Computed values

[PET-OMat-S (machine-learned potential)] Yb-Au compound YbAu2 [#139]: average volume per atom = 20.3 Å^3/atom [observed: volume 19.53 Å³/atom (diffraction)]